YSc2In2N5 (I4mm), (110) surface, 9.4 Å film by DFT-PBE => valence band maximum below the vacuum level 3.82 eV
MgCuAl2 (Cmcm), Li substituting for Mg, 1 in 12 by DFT-r2SCAN => lattice parameter a 3.988 Å, lattice parameter b 9.227 Å, unit-cell edge length c 7.037 Å, avg. dopant–NN distance (13 neighbors) 2.971 Å, volume change per atom -0.172 %
ordered Zr0.5Ti0.5O2 (I-4m2), Bi atom occupying a Ti lattice site (BiTi), doped at 1 in 5, biaxially strained by -1% in the (001) plane by DFT (LDA) => computed gap between the highest occupied and lowest unoccupied levels 0.130 eV
Ga2GeSiO7(0 1 0) surface (Cm), film 8.2 angstroms in thickness by DFT-PBEsol => γ_surf 1.05 J/m^2
ZrMoSe4 (P-6m2), Te atom occupying a Se lattice site (TeSe) (next to 3 Zr), 1/16 substitution by optB86b-vdW (remark: doubtful: the average over energy may be far from the value at the Fermi level itself, and can even change the other way) => electronic DOS in a window of about ±0.4 eV centered on the Fermi energy 0.286 states/eV per atom
B2 nickel monoaluminide (Pm-3m), neutral H interstitial defect (H_{i}), 32 atoms/cell by DFT (LDA) => electronic DOS in a window of about ±0.4 eV centered on the Fermi energy 0.388 states/eV per atom
Sr6Mg11AlSb12 (P31m) by DFT-r2SCAN (remark: doubtful) => largest atomic spin magnetic moment 0.004 μB
GeSi2N4 (I-42d), neutral O interstitial defect (O_{i}), 28 atoms/cell by DFT-PBE => computed largest energy gap near the Fermi level 2.706 eV, computed gap between the highest occupied and lowest unoccupied levels 2.706 eV
cooperite (platinous sulfide), (1 0 1) facet, film 12.1 angstroms in thickness by HSE06@PBE => electron affinity (EA) 4.79 eV
ordered Si2.25Ge0.75N4 (P1), neutral Ge on the Si site (GeSi) (site 4 of 9), relative to the pure elements, supercell of 28 atoms by MACE-MPA-0 (machine-learned potential) => formation enthalpy 2.55 eV
β-trisilicon tetranitride (P63/m), neutral N vacancy defect (VN) (site 1 of 2), 42-atom supercell, N-rich conditions by PBEsol+D3(BJ) (remark: doubtful: it includes the strain energy of another functional's geometry) => formation enthalpy 6.21 eV
TaNb5N6 (P-6) by DFT-PBEsol => volume 11.2 Å³ per atom
TaMnGe4 (C2/m) by DFT (LDA) => ΔHf -0.11 eV atom⁻¹
Hf2ZrSe3Te3 (P3m1), Cl atom occupying a Te lattice site (ClTe) (site 1 of 3), 16.7% Cl substitution by PBE+D3(BJ) => electronic DOS in a window of about ±0.4 eV centered on the Fermi energy 0.307 states/eV per atom
ScN, (001) film, about 11 Å thick by WC => work function 3.56 eV
CdZn4Se5 (I-4m2) by DFT-PBEsol (remark: doubtful: it includes the strain energy of another functional's geometry) => ΔHf -0.56 eV atom⁻¹
Be2BiI (P3m1), (11-20) surface, 4.1 Å film by DFT-PBE (remark: doubtful: the cells may differ in a second way, such as a distortion that only some of them made, so their differences needn't come from the stated change) => electron affinity (EA) 3.03 eV
LaFe4Sb12 (Im-3) by DFT-PBE => largest atomic spin magnetic moment 0.323 μB
Sn3GeS6Se2 (P1) by DFT-r2SCAN => ρ 3.745 g/cm^3, average nearest-neighbor distance ⟨dNN⟩ 2.355 Å, lattice parameter a 6.379 Å, lattice parameter b 6.481 Å, unit-cell edge length c 8.447 Å, average distance d_avg from Sn to the 4 nearest atoms 2.447 Å
HfPtS2Se2 (Imm2), Bi substituting for Hf, 1 in 4 by PET-OMAD-S (machine-learned potential) => ΔE_sub 3.80 eV
ZnTe (F-43m), (110) surface, 8.6 Å film by DFT-PBEsol => valence band maximum below the vacuum level 5.18 eV [lab value: ionisation energy = 5.76 eV ((110) face)]
CuNiSeTe (R3m), (11-20) surface, 3.7 Å film by MACE-MPA-0 (machine-learned potential) => γ_surf 0.18 J/m^2
ordered Ga0.75Al0.25P0.75As0.25(11-20) surface (R3m), film 5.8 angstroms in thickness by DFT-PBEsol => electron affinity (EA) 5.10 eV
CsCl-type SrCd by LAK => electronic DOS in a window of about ±0.4 eV centered on the Fermi energy 0.730 states/eV per atom